With PW91, we obtain for tetragonal YVO4 (yttrium vanadate) (I41/amd, No. 141) a volume of 13.6 Å³/atom. In the lab, it shows a volume of 13.28 Å³/atom (diffraction).
Calculations on neutral antisite S on the Se sublattice (site 7 of 7) in trigonal W3MoSSe7 (P3m1, No. 156) (relative to the pure elements, supercell of 36 atoms) with PET-OMat-S (machine-learned potential) (remark: doubtful: it includes the strain energy of another functional's geometry) yield a defect formation energy of -0.47 eV.